How well do first-principles methods describe La2(CN2)NCl (Cmmm)?

Volume
- calculated, r2SCAN+rVV10: 18 Å³/atom
- calculated, r²SCAN: 18.25 Å³/atom
- calculated, GGA-PBE: 18.48 Å³/atom
- calculated, the RPA on the volume (on PBEsol's orbitals): 18.07 Å³/atom
- experiment: 18.23 Å³/atom (293 K, diffraction)